Simulation summary

formula & space group & case & functional & remark & result & expt. \\
\hline
IrRuCo2 & P4/mmm & - & SCAN & - & magnetic moment 0.86 μB per atom & - \\
Ni1 Pt1 & P-6m2 & +3.6% [0001] uniaxial strain, lateral dimensions fixed & vdW-DF-C09 & - & magnetic moment 0.52 μB per atom & unstrained Ni1 Pt1 (disordered, Fm-3m): saturation moment per atom = 0.25 μB (disordered, vibrating sample magnetometer) \\
hcp aluminium & P6_3/mmc & (0001) biaxial strain, ε = -0.5% & PET-OMat-S (machine-learned potential) & without LO-TO splitting & highest zone-center phonon 283 cm⁻¹ & - \\
fluorite CdF2 & Fm-3m & -4.5% uniaxial strain along [110] & r²SCAN & - & electron effective mass 0.40 electron masses & unstrained CdF2 (Fm-3m): electron mass = 0.4 m_e \\
S4 Sn1 Ti1 & Pc & (001) biaxial strain, ε = -1.2% & LDA & - & volume 18.2 Å³ per atom & - \\
rock salt indium monophosphide & Fm-3m & - & PET-MAD-S 1.6 (machine-learned potential) & - & longitudinal speed of sound in a polycrystal 4.979 km/s; transverse speed of sound in a polycrystal 2.922 km/s; elastic Debye temperature 351.2 K & InP (F-43m): Debye temperature = 321 K; InP (zincblende, F-43m): longitudinal speed of sound = 5.13 km/s (300 K), transverse speed of sound = 3.1 km/s (300 K) \\
S1 Se1 Sn2 & R-3m & - & PBE & doubtful: the gap is so narrow that the bands may be crossed or inverted & computed band gap 0.07 eV & - \\
Bi2 Ge1 S1 Te3 & R3m & - & LDA & - & lowest optical phonon at the zone centre (negative if imaginary) 38.30 cm⁻¹ & - \\
Al1 Ni6 Ti1 & P4/mmm & - & PBEsol & - & density of states within about 0.2 eV of the Fermi level 0.666 states/eV per atom & - \\
As1 In2 N1 & R3m & - & LDA & - & density of states within about 0.2 eV of the Fermi level 0.177 states/eV per atom & - \\
Cu1 N4 Sc2 Si1 & P-6m2 & - & PBE & - & volume 11.8 Å³ per atom & - \\
wurtzite CdO & P63mc & - & PET-OMAD-S (machine-learned potential) & - & volume 16.2 Å³ per atom & CdO (Fm-3m): volume = 12.95 Å³/atom (diffraction) \\
bromine(III) fluoride & Cmc2_1 & - & r2SCAN+D3(BJ) & - & electron effective mass 1.46 electron masses & - \\
elemental manganese & Fm-3m & - & PBE+rVV10L & doubtful & volume 10.6 Å³ per atom & Mn (I-43m): volume = 12.21 Å³/atom (298 K, diffraction) \\
As1 Co1 Rh1 & P-62m & - & r²SCAN & - & volume 13.9 Å³ per atom & As1 Co1 Rh1 (Pnma): volume = 12.99 Å³/atom (diffraction) \\
CdIn2O4 & Fd-3m & on the lattice of ZnIn2O4 & PBEsol & - & mean distance to the nearest neighbour 2.117 Å; mean distance from the Cd site to its 4 nearest neighbours 2.111 Å & - \\
Ag1 Al1 Co2 & P-6m2 & - & SevenNet-0 (machine-learned potential) & - & formation energy 0.10 eV per atom & - \\
Bi4 I1 O4 P1 & C2/m & - & LDA & doubtful: the gap is so narrow that the bands may be inverted & electron effective mass 0.13 electron masses & - \\
Nb1 O8 V3 & Cmmm & [001]–[010] shear strain: +2.25% & PBEsol & - & mean distance to the nearest neighbour 1.930 Å; shortest distance from V to its first shell of neighbours 1.900 Å; longest distance from V to its first shell of neighbours 1.968 Å & - \\
Pd6 Sc1 Ta1 & P4/mmm & - & PBE & doubtful & density of states within about 0.2 eV of the Fermi level 0.234 states/eV per atom & - \\
nickel hexathiohypodiphosphate & C2/m & - & MS2 & - & computed band gap 1.69 eV & band gap = 1.6 eV \\
Ga2 Sb4 Se6 Te3 & - & two-dimensional structure, both in-plane lattice constants changed by +2% & PBE+D3 & doubtful & ionization energy 4.73 eV & - \\
Mo1 O5 Zr1 & I4mm & at 12 GPa & PBEsol & doubtful & electron effective mass 0.41 electron masses & - \\
Nb1 Ru2 Ti1 & Fm-3m & - & LDA & - & mean Fermi velocity 3.489 10⁵ m/s & - \\
Ti3PtSi4 & Pm & - & MACE-MPA-0 (machine-learned potential) & - & lowest optical phonon at the zone centre (negative if imaginary) 69.58 cm⁻¹ & - \\
O8 Sn5 Zn3 & P4mm & - & r2SCAN+D3(BJ) & - & formation energy -1.31 eV per atom & - \\
As1 Cu6 Pt1 & Fm-3m & - & WC & - & computed band gap 0.00 eV & - \\
ZrTiSe4 & - & sheet, +1% biaxial strain in its plane & PBE & - & work function 5.31 eV & - \\
Ge5 Si1 Sn2 & I-42m & (001) biaxial strain, ε = -2% & PBEsol & - & strain normal to the (001) plane 1.701 % & - \\
tetragonal caesium superoxide & - & (001) biaxial strain, ε = -1% & LDA & - & volume 20.5 Å³ per atom & unstrained CsO2 (I4/mmm): volume = 24.55 Å³/atom (diffraction) \\
Ge3 N8 Si3 & Pm & - & WC & doubtful: it includes the strain energy of another functional's geometry & formation energy -0.62 eV per atom & - \\
Ag1 Cd2 In1 Se4 & Cm & - & MACE-MPA-0 (machine-learned potential) & without LO-TO splitting & highest zone-center phonon 197 cm⁻¹ & - \\